Relaxed structures from a DFT study of Ni on Sr's site in SrBi2Ta2O9 (Cmc21)

They can include metastable forms and reference structures, such as a clean host or a free molecule. Learned potentials proposed many of the starting structures, and made any amorphous part.

A periodic cell (Bi16NiO72Sr7Ta16, charge +1, net moment 1 μB), relaxed in DD-RSH-CAM with forces of up to 0.10 eV/Å left:
112
Lattice="0 0 -11.1166 0 11.1055 -5.5583 12.5713 -2.7764 0" pbc="T T T"
O 1.671 8.32 -15.445
O 10.46 8.294 -15.429
O 6.232 8.515 -15.106
Ta 10.505 4.214 -14.065
O 8.678 4.554 -14.148
Ta 2.076 6.991 -14.064
O 3.904 7.328 -14.131
O 0.003 6.708 -14.03
Sr 0.004 9.705 -14.027
Bi 5.057 3.956 -13.468
Bi 7.545 6.736 -13.403
Bi 5.048 9.506 -13.412
O 10.456 2.693 -12.736
O 2.112 5.469 -12.736
O 10.875 5.52 -12.661
O 1.702 8.298 -12.661
O 10.457 8.317 -12.7
O 1.421 2.665 -12.544
O 6.22 2.599 -12.354
O 6.354 5.371 -12.336
O 6.256 8.164 -12.323
O 3.86 3.705 -11.355
O 8.674 6.562 -11.361
O 3.906 9.345 -11.36
Ni 12.568 -0.295 -11.284
O 8.705 0.934 -11.345
Ta 10.451 1.479 -11.269
O 12.569 1.701 -11.336
Ta 2.118 4.253 -11.271
O 0.001 9.95 -11.326
Ta 10.495 6.929 -11.238
Sr 0.003 6.992 -11.243
Ta 2.085 9.708 -11.239
Bi 5.022 1.594 -10.658
Bi 7.551 -1.175 -10.639
Bi 7.522 4.381 -10.639
Bi 5.05 7.169 -10.615
O 11.166 -0.058 -10.034
O 1.4 2.718 -10.035
O 2.102 -0.036 -9.869
O 10.468 2.754 -9.899
O 2.106 5.528 -9.9
O 10.88 5.569 -9.894
O 1.698 8.347 -9.896
O 10.468 8.36 -9.92
O 6.35 0.189 -9.55
O 6.207 2.971 -9.568
O 6.347 5.745 -9.553
O 6.23 8.543 -9.555
O 8.787 -0.871 -8.702
O 3.778 1.906 -8.711
O 8.681 4.546 -8.567
O 0.007 6.71 -8.595
O 3.896 7.318 -8.579
Ta 10.573 -1.412 -8.478
Ta 1.998 1.366 -8.48
O 12.568 -1.686 -8.417
Sr 12.57 1.455 -8.422
Ta 10.505 4.203 -8.425
Ta 2.066 6.977 -8.424
Sr 0.003 9.712 -8.45
Bi 7.548 1.189 -7.871
Bi 5.008 3.969 -7.879
Bi 7.56 6.731 -7.831
Bi 5.002 9.503 -7.816
O 10.469 8.229 -7.189
O 2.113 -0.01 -7.141
O 10.903 -0.004 -7.142
O 1.666 2.772 -7.143
O 10.539 2.752 -7.145
O 2.049 5.524 -7.144
O 10.917 5.508 -7.107
O 1.664 8.284 -7.106
O 6.392 -0.211 -6.781
O 6.145 2.538 -6.808
O 6.36 5.35 -6.783
O 6.221 8.134 -6.769
O 8.685 1.017 -5.813
O 3.884 3.759 -5.804
O 0.005 4.387 -5.752
O 8.714 6.496 -5.811
O 3.861 9.302 -5.812
Sr -0.001 1.378 -5.693
Ta 10.51 1.359 -5.684
Ta 2.055 4.135 -5.682
Sr 0.002 6.922 -5.681
Ta 10.552 6.979 -5.683
O 12.569 7.092 -5.745
Ta 2.027 9.756 -5.681
Bi 7.532 -1.171 -5.085
Bi 5.01 1.634 -5.101
Bi 7.57 4.415 -5.096
Bi 5.032 7.158 -5.079
O 2.099 0.033 -4.362
O 10.537 2.799 -4.364
O 2.047 5.575 -4.364
O 10.899 0.028 -4.312
O 1.667 2.804 -4.31
O 10.909 5.545 -4.328
O 6.36 0.22 -4.016
O 6.207 2.967 -4.005
O 6.355 5.736 -4.004
O 12.567 -1.68 -3.094
Sr 12.569 1.452 -2.972
Ta 10.557 -1.423 -2.895
O 8.764 -0.917 -2.94
Ta 2.009 1.355 -2.893
O 3.799 1.865 -2.939
Bi 7.519 1.171 -2.352
O 2.093 -0.099 -1.631
O 11.141 -0.111 -1.426
O 6.34 -0.18 -1.235

A periodic cell (Bi16NiO72Sr7Ta16, net moment 2 μB), relaxed in DD-RSH-CAM:
112
Lattice="0 0 -11.1166 0 11.1055 -5.5583 12.5713 -2.7764 0" pbc="T T T"
O 1.638 8.378 -15.479
O 10.454 8.387 -15.531
O 6.216 8.526 -15.139
O 8.693 4.551 -14.162
O 3.885 7.333 -14.187
O 12.569 3.935 -14.115
Ta 10.517 4.18 -14.017
Ta 2.059 6.958 -14.033
Sr 0.012 9.704 -14.006
Bi 4.991 3.95 -13.388
Bi 7.533 6.724 -13.417
Bi 5.031 9.528 -13.418
O 10.513 2.74 -12.707
O 2.073 5.533 -12.736
O 10.9 5.524 -12.68
O 1.683 8.307 -12.685
O 10.524 8.297 -12.73
O 6.2 8.124 -12.358
O 6.216 2.584 -12.336
O 6.345 5.36 -12.335
O 8.722 0.981 -11.372
O 3.889 3.79 -11.384
O 8.685 6.559 -11.384
O 3.899 9.356 -11.383
Ta 10.555 1.346 -11.27
O 0.017 4.454 -11.327
O 12.565 7.158 -11.316
Ta 2.039 4.133 -11.241
Sr 0.036 6.944 -11.25
Ta 10.514 6.922 -11.222
Ta 2.071 9.734 -11.245
Ni 12.099 -1.743 -10.668
Bi 7.526 -1.183 -10.668
Bi 5.03 7.166 -10.651
Bi 5.031 1.598 -10.639
Bi 7.536 4.375 -10.639
O 10.999 -0.105 -9.988
O 2.257 0.017 -9.91
O 10.515 2.728 -9.885
O 1.703 2.814 -9.88
O 2.074 5.6 -9.939
O 10.891 5.552 -9.904
O 10.5 8.35 -9.947
O 1.684 8.369 -9.895
O 6.353 0.196 -9.579
O 6.224 2.972 -9.573
O 6.356 5.762 -9.579
O 6.229 8.518 -9.572
O 0.009 1.071 -8.71
O 8.677 -0.982 -8.572
O 12.568 3.936 -8.57
O 8.706 4.551 -8.585
O 3.883 7.366 -8.555
Ta 2.089 1.403 -8.504
O 3.911 1.798 -8.545
Sr 0.024 4.184 -8.495
Ta 10.526 4.151 -8.472
Ta 2.055 6.972 -8.463
Sr 0.019 9.758 -8.468
Ta 10.465 -1.371 -8.422
Bi 7.522 6.744 -7.879
Bi 5.001 9.505 -7.859
Bi 7.53 1.207 -7.845
Bi 5.012 3.953 -7.849
O 2.015 -0.021 -7.166
O 10.936 -0.024 -7.158
O 2.045 5.526 -7.17
O 10.483 8.273 -7.189
O 1.638 2.735 -7.13
O 10.524 2.765 -7.132
O 10.96 5.551 -7.1
O 1.605 8.323 -7.1
O 6.357 -0.191 -6.795
O 6.225 2.605 -6.778
O 6.345 5.373 -6.794
O 6.23 8.159 -6.796
O 8.701 0.991 -5.836
O 12.567 1.616 -5.776
O 3.884 3.775 -5.836
O 8.678 6.566 -5.803
O 3.887 9.311 -5.841
Sr 0.034 1.36 -5.664
Ta 10.525 1.382 -5.669
Ta 2.052 4.139 -5.695
Sr 0.024 6.897 -5.686
Ta 10.483 6.903 -5.718
Ta 2.075 9.759 -5.682
O 0.019 10.252 -5.673
Bi 7.563 -1.166 -5.055
Bi 7.51 4.351 -5.082
Bi 5.017 7.15 -5.079
Bi 5.002 1.592 -5.042
O 2.081 0.046 -4.405
O 10.908 0.012 -4.363
O 10.51 2.791 -4.365
O 2.051 5.588 -4.401
O 10.924 5.585 -4.358
O 1.681 2.81 -4.35
O 6.361 0.2 -4
O 6.213 2.963 -4.003
O 6.342 5.742 -4.011
O 0.015 1.146 -3.07
O 8.708 -0.982 -3.042
O 3.884 1.792 -3.045
Ta 10.545 -1.372 -2.885
Ta 2.037 1.412 -2.859
Sr 0.025 4.18 -2.907
Bi 7.548 1.181 -2.291
O 2.144 -0.08 -1.663
O 10.926 -0.014 -1.59
O 1.695 2.783 -1.583
O 6.35 -0.182 -1.216

A periodic cell (Bi16NiO72Sr7Ta16, charge -1, net moment 1 μB), relaxed in DD-RSH-CAM with forces of up to 0.18 eV/Å left:
112
Lattice="0 0 -11.1166 0 11.1055 -5.5583 12.5713 -2.7764 0" pbc="T T T"
O 10.501 8.416 -15.567
O 1.666 8.411 -15.459
O 6.223 8.528 -15.141
O 8.676 4.535 -14.176
O 3.894 7.317 -14.187
O 0.002 6.744 -14.132
Ta 10.509 4.177 -14.024
Ta 2.064 6.953 -14.026
Sr 0.002 9.668 -13.918
Bi 4.99 3.96 -13.39
Bi 7.531 6.746 -13.417
Bi 5.037 9.542 -13.404
O 10.518 2.731 -12.78
O 2.062 5.507 -12.778
O 10.52 8.261 -12.783
O 10.878 5.508 -12.665
O 1.697 8.284 -12.664
O 6.337 5.37 -12.355
O 6.217 8.143 -12.368
O 6.217 2.59 -12.347
O 8.695 1.024 -11.403
O 3.879 3.789 -11.396
O 8.667 6.579 -11.377
O 3.907 9.37 -11.378
O 0.003 4.438 -11.341
O 0 9.948 -11.349
Ta 10.551 1.337 -11.243
Ta 2.023 4.114 -11.242
Sr 0.001 6.944 -11.23
Ta 10.495 6.958 -11.241
Ta 2.074 9.737 -11.241
Bi 7.545 -1.183 -10.639
Bi 5.036 1.591 -10.639
Bi 7.547 4.367 -10.639
Bi 5.035 7.145 -10.635
Ni 12.569 -2.252 -10.439
O 2.068 0.085 -10.007
O 10.515 2.863 -10.014
O 2.066 5.641 -10.014
O 10.496 8.414 -10.01
O 10.888 5.616 -9.889
O 1.689 8.392 -9.889
O 10.821 0.109 -9.823
O 1.75 2.886 -9.821
O 6.359 0.198 -9.581
O 6.221 2.969 -9.577
O 6.344 5.738 -9.581
O 6.245 8.513 -9.57
O 8.658 -1.046 -8.58
O 3.915 1.73 -8.576
O 8.67 4.534 -8.616
O 0.002 6.716 -8.572
O 3.906 7.315 -8.613
Ta 10.489 -1.36 -8.478
O -0.001 1.225 -8.517
Ta 2.082 1.417 -8.478
Sr 0 4.16 -8.455
Ta 10.504 4.161 -8.496
Ta 2.072 6.938 -8.494
Sr 0 9.729 -8.465
Bi 7.553 6.744 -7.859
Bi 5.042 9.525 -7.871
Bi 7.541 1.206 -7.839
Bi 5.028 3.973 -7.842
O 10.429 8.229 -7.267
O 2.049 -0.068 -7.225
O 10.496 2.702 -7.231
O 2.076 5.479 -7.231
O 10.863 -0.055 -7.09
O 1.705 2.721 -7.091
O 10.866 5.487 -7.114
O 1.706 8.265 -7.112
O 6.352 -0.176 -6.797
O 6.231 2.605 -6.792
O 6.343 5.377 -6.802
O 6.242 8.16 -6.798
O 12.569 7.134 -5.94
O 8.671 1.034 -5.801
O 3.898 3.807 -5.81
O 0 4.413 -5.829
O 8.677 6.568 -5.828
O 3.897 9.345 -5.822
Sr 0 1.381 -5.681
Ta 10.516 1.38 -5.689
Ta 2.059 4.155 -5.689
Ta 10.504 6.934 -5.725
Sr 0.002 6.951 -5.688
Ta 2.073 9.71 -5.725
Bi 7.531 4.358 -5.066
Bi 5.022 7.151 -5.078
Bi 7.577 -1.164 -5.047
Bi 5.001 1.597 -5.034
O 2.073 0.085 -4.451
O 10.532 2.858 -4.44
O 2.041 5.631 -4.439
O 10.909 0.068 -4.338
O 1.664 2.842 -4.337
O 10.903 5.635 -4.34
O 6.334 0.177 -3.996
O 6.219 2.966 -4.008
O 6.346 5.753 -4.023
O 8.707 -0.975 -3.062
O 0 1.147 -3.082
O 3.866 1.784 -3.061
Ta 10.554 -1.366 -2.866
Ta 2.016 1.409 -2.865
Sr 0.003 4.192 -2.886
Bi 7.579 1.195 -2.273
O 2.138 -0.101 -1.706
O 10.873 -0.006 -1.58
O 1.704 2.771 -1.58
O 6.359 -0.18 -1.234

A periodic cell (Bi16NiO72Sr7Ta16, charge -2), relaxed in DD-RSH-CAM with forces of up to 0.10 eV/Å left:
112
Lattice="0 0 -11.1166 0 11.1055 -5.5583 12.5713 -2.7764 0" pbc="T T T"
O 9.512 8.339 -15.473
O 1.675 8.416 -15.467
O 6.28 8.485 -15.095
O 8.684 4.536 -14.197
O 3.913 7.29 -14.213
Ta 10.506 4.154 -14.062
O 0.019 6.791 -14.134
Ta 2.092 6.939 -14.03
Sr 0.049 9.531 -13.827
Bi 7.536 6.751 -13.455
Bi 5.007 3.974 -13.416
Bi 5.046 9.544 -13.382
O 10.548 2.755 -12.773
O 2.061 5.502 -12.791
O 10.579 8.245 -12.831
O 10.866 5.486 -12.647
O 1.762 8.257 -12.638
O 6.238 2.62 -12.351
O 6.346 5.371 -12.373
O 6.221 8.139 -12.356
O 8.681 1.122 -11.419
O 3.885 3.82 -11.435
O 8.672 6.612 -11.382
O 3.918 9.431 -11.38
O 0.016 4.437 -11.332
O 0.014 9.923 -11.342
Ta 10.53 1.373 -11.239
Ta 2.034 4.111 -11.248
Sr 12.563 4.156 -11.214
Ta 10.497 6.943 -11.25
Ta 2.085 9.74 -11.216
Bi 5.123 1.549 -10.691
Bi 7.554 4.37 -10.647
Bi 5.06 7.127 -10.607
Bi 7.649 -1.257 -10.516
Ni 0.019 0.31 -10.186
O 1.985 0.096 -10.014
O 10.545 2.834 -9.974
O 2.07 5.658 -10.016
O 10.512 8.391 -9.996
O 10.789 0.033 -9.915
O 10.893 5.61 -9.894
O 1.696 8.409 -9.867
O 1.804 2.901 -9.81
O 6.244 2.966 -9.602
O 6.348 5.726 -9.597
O 6.24 8.536 -9.576
O 6.352 0.188 -9.548
Ta 10.524 -1.531 -8.692
O 12.565 -1.507 -8.628
O 8.639 -0.875 -8.569
O 8.682 4.562 -8.602
O 0.011 6.716 -8.569
O 3.894 7.3 -8.594
Sr 12.526 1.35 -8.495
Ta 2.121 1.425 -8.472
O 3.936 1.697 -8.544
Ta 2.066 6.926 -8.494
Ta 10.526 4.224 -8.429
Sr 12.541 6.977 -8.43
Bi 7.615 1.13 -7.893
Bi 5.058 3.948 -7.851
Bi 5.114 9.557 -7.876
Bi 7.653 6.728 -7.799
O 2.011 -0.066 -7.229
O 10.504 2.731 -7.204
O 2.076 5.489 -7.222
O 10.378 8.294 -7.187
O 10.88 -0.058 -7.142
O 1.679 2.707 -7.103
O 10.911 5.53 -7.106
O 1.663 8.293 -7.091
O 6.366 -0.183 -6.804
O 6.233 2.609 -6.771
O 6.348 5.381 -6.808
O 6.28 8.17 -6.78
O 8.684 6.439 -5.901
O 12.518 7.302 -5.871
O 8.681 1.003 -5.809
Ta 10.532 1.297 -5.772
O 3.88 3.804 -5.832
O 0.014 4.409 -5.844
O 3.914 9.398 -5.781
Sr 12.541 -1.416 -5.704
Ta 2.045 4.151 -5.692
Sr 12.534 4.167 -5.675
Ta 2.101 9.698 -5.744
Ta 10.497 7.129 -5.561
Bi 7.594 -1.179 -5.069
Bi 5.043 1.601 -5.079
Bi 7.572 4.36 -5.126
Bi 5.08 7.142 -5.105
O 10.924 0.049 -4.358
O 2.062 0.092 -4.443
O 10.568 2.85 -4.441
O 2.038 5.619 -4.436
O 1.648 2.837 -4.341
O 10.901 5.71 -4.309
O 6.368 5.741 -4.055
O 6.352 0.169 -4.03
O 6.23 2.957 -4.006
O 12.555 -1.631 -3.07
O 8.704 -0.972 -3.091
O 3.859 1.788 -3.053
Ta 10.551 -1.344 -2.859
Ta 2.025 1.419 -2.866
Sr 12.559 1.426 -2.898
Bi 7.58 1.209 -2.301
O 2.132 -0.104 -1.708
O 10.855 0.045 -1.623
O 1.689 2.775 -1.579
O 6.312 -0.09 -1.269

A periodic cell (Bi16NiO72Sr7Ta16), relaxed in DD-RSH-CAM with forces of up to 0.14 eV/Å left:
112
Lattice="0 0 -11.1166 0 11.1055 -5.5583 12.5713 -2.7764 0" pbc="T T T"
O 10.699 8.459 -15.625
O 1.67 8.416 -15.456
O 6.228 8.523 -15.14
O 8.667 4.518 -14.175
O 3.897 7.306 -14.187
O 0 6.763 -14.134
Ta 10.499 4.17 -14.019
Ta 2.071 6.948 -14.021
Sr 0.001 9.58 -13.85
Bi 4.991 3.972 -13.389
Bi 7.526 6.76 -13.412
Bi 5.043 9.551 -13.416
O 10.531 2.723 -12.781
O 2.051 5.499 -12.781
O 10.561 8.246 -12.803
O 1.702 2.763 -12.681
O 10.857 5.491 -12.647
O 1.714 8.267 -12.645
O 6.237 2.61 -12.35
O 6.21 8.145 -12.362
O 6.335 5.383 -12.337
O 8.69 1.042 -11.426
O 3.889 3.807 -11.412
O 8.661 6.605 -11.376
O 3.914 9.383 -11.377
O 0.005 4.435 -11.308
O 0.001 9.929 -11.328
Ta 10.545 1.328 -11.247
Ta 2.032 4.105 -11.244
Sr 0.001 6.941 -11.22
Ta 10.489 6.959 -11.23
Ta 2.081 9.735 -11.232
Bi 7.526 -1.203 -10.677
Bi 5.064 1.578 -10.67
Bi 7.539 4.369 -10.647
Bi 5.03 7.149 -10.645
Ni 12.568 -2.437 -10.283
O 1.863 0.13 -10.068
O 10.506 2.882 -10.011
O 2.074 5.661 -10.012
O 10.498 8.43 -10.02
O 10.875 5.629 -9.872
O 1.699 8.407 -9.873
O 10.771 0.136 -9.799
O 1.802 2.913 -9.796
O 6.374 0.194 -9.599
O 6.226 2.965 -9.579
O 6.34 5.743 -9.571
O 6.245 8.512 -9.562
O 0.001 1.237 -8.663
O 8.653 -1.143 -8.606
O 3.924 1.628 -8.602
O 8.676 4.546 -8.589
O 0.003 6.731 -8.567
O 3.897 7.33 -8.593
Ta 10.474 -1.354 -8.467
Ta 2.101 1.422 -8.469
Ta 10.499 4.147 -8.508
Sr 0.001 4.16 -8.471
Ta 2.074 6.924 -8.507
Sr 0 9.738 -8.472
Bi 7.526 6.759 -7.88
Bi 5.06 9.546 -7.909
Bi 7.524 1.224 -7.85
Bi 5.036 3.994 -7.844
O 10.401 8.215 -7.286
O 2.011 -0.083 -7.245
O 10.505 2.704 -7.226
O 2.068 5.482 -7.228
O 10.885 -0.081 -7.096
O 1.687 2.694 -7.097
O 10.892 5.508 -7.089
O 1.681 8.285 -7.088
O 6.361 -0.177 -6.809
O 6.23 2.606 -6.806
O 6.327 5.388 -6.804
O 6.238 8.184 -6.801
O 12.565 7.263 -5.917
O 8.681 1.017 -5.813
O 3.888 3.798 -5.829
O 0.001 4.401 -5.834
O 8.652 6.628 -5.78
Ta 10.476 6.9 -5.755
O 3.916 9.41 -5.762
Ta 2.099 9.676 -5.754
Ta 10.52 1.38 -5.681
Ta 2.054 4.156 -5.681
Sr 0 6.924 -5.679
Sr 0.002 1.371 -5.649
Bi 7.586 -1.151 -5.057
Bi 7.523 4.354 -5.054
Bi 5.027 7.148 -5.073
Bi 4.994 1.595 -5.033
O 2.075 0.1 -4.462
O 10.53 2.853 -4.442
O 2.041 5.628 -4.441
O 10.913 0.071 -4.333
O 1.666 2.845 -4.332
O 10.891 5.64 -4.337
O 6.324 0.166 -4
O 6.22 2.963 -4.02
O 6.331 5.749 -4.015
O 8.709 -0.959 -3.065
O 0.001 1.148 -3.078
O 3.87 1.794 -3.061
Ta 10.549 -1.37 -2.86
Ta 2.023 1.405 -2.858
Sr 0.003 4.188 -2.871
Bi 7.598 1.21 -2.291
O 2.159 -0.116 -1.726
O 10.881 -0.015 -1.564
O 6.362 -0.158 -1.25

A periodic cell (Bi16NiO72Sr7Ta16, net moment 2 μB), relaxed in HSE06:
112
Lattice="0 0 -11.1166 0 11.1055 -5.5583 12.5713 -2.7764 0" pbc="T T T"
O 1.653 8.373 -15.456
O 10.272 8.364 -15.481
O 6.27 8.468 -15.118
O 8.657 4.559 -14.17
O 3.901 7.328 -14.153
O 0 6.698 -14.103
Ta 10.494 4.18 -14.028
Sr 12.559 6.921 -13.992
Ta 2.072 6.957 -14.011
Bi 5.017 3.96 -13.462
Bi 7.546 6.753 -13.473
Bi 5.04 9.53 -13.461
O 10.468 2.734 -12.747
O 2.09 5.496 -12.718
O 10.875 5.519 -12.665
O 1.681 8.29 -12.659
O 10.526 8.289 -12.738
O 6.264 2.635 -12.337
O 6.321 5.397 -12.345
O 6.248 8.167 -12.345
O 8.663 1.01 -11.375
O 3.869 3.745 -11.356
O 8.648 6.576 -11.367
O 3.913 9.334 -11.366
O 12.556 1.693 -11.319
Ta 2.029 4.12 -11.264
O 0.007 9.949 -11.309
Ta 10.52 1.357 -11.234
Sr 12.538 4.176 -11.235
Ta 10.48 6.959 -11.238
Ta 2.076 9.702 -11.218
Bi 7.543 -1.192 -10.685
Bi 5.053 1.587 -10.719
Bi 7.543 4.367 -10.695
Bi 5.035 7.14 -10.685
Ni 0.482 1.021 -10.631
O 2.15 0.075 -9.98
O 1.57 2.68 -9.963
O 10.458 8.399 -9.974
O 10.86 0.045 -9.862
O 10.47 2.842 -9.948
O 2.088 5.522 -9.893
O 10.881 5.604 -9.875
O 1.689 8.342 -9.884
O 6.309 0.149 -9.571
O 6.255 2.939 -9.577
O 6.323 5.708 -9.57
O 6.26 8.488 -9.568
O 12.56 -1.714 -8.695
O 3.926 1.799 -8.553
O 0.007 6.699 -8.558
O 3.893 7.339 -8.56
Ta 10.455 -1.372 -8.499
O 8.63 -0.973 -8.528
Sr 12.549 1.402 -8.481
Ta 10.501 4.197 -8.454
O 8.666 4.586 -8.528
Ta 2.064 6.929 -8.465
Sr 12.555 6.979 -8.453
Ta 2.129 1.41 -8.417
Bi 7.535 1.199 -7.899
Bi 5.045 3.995 -7.902
Bi 7.578 6.744 -7.904
Bi 5.063 9.538 -7.938
O 2.081 -0.055 -7.189
O 10.498 2.728 -7.182
O 10.391 8.223 -7.235
O 10.923 -0.052 -7.111
O 1.642 2.744 -7.136
O 2.081 5.521 -7.143
O 10.966 5.537 -7.081
O 1.617 8.313 -7.08
O 6.31 -0.144 -6.782
O 6.254 2.643 -6.78
O 6.312 5.429 -6.784
O 6.278 8.208 -6.779
O 8.658 1.001 -5.818
O 3.894 3.764 -5.822
O 0.003 4.402 -5.767
O 8.659 6.52 -5.821
O 3.923 9.343 -5.776
Sr 12.54 -1.411 -5.653
Ta 10.5 1.363 -5.691
Sr 12.55 4.118 -5.67
Ta 2.063 4.157 -5.662
Ta 10.477 6.979 -5.677
O 12.552 7.494 -5.667
Ta 2.11 9.678 -5.716
Bi 7.57 -1.175 -5.109
Bi 5.02 1.584 -5.112
Bi 7.55 4.349 -5.128
Bi 5.053 7.125 -5.139
O 2.102 0.047 -4.405
O 10.488 2.83 -4.412
O 2.09 5.588 -4.376
O 10.881 0.042 -4.329
O 1.671 2.797 -4.34
O 10.926 5.609 -4.343
O 6.316 0.145 -3.993
O 6.241 2.932 -4
O 6.313 5.696 -4.013
O 12.556 -1.644 -3.064
O 8.668 -0.969 -3.029
O 3.887 1.792 -3.022
Ta 10.521 -1.367 -2.852
Ta 2.041 1.4 -2.876
Sr 12.547 1.396 -2.891
Bi 7.596 1.191 -2.336
O 2.126 -0.09 -1.653
O 10.879 -0.012 -1.556
O 1.645 2.743 -1.565
O 6.33 -0.132 -1.226
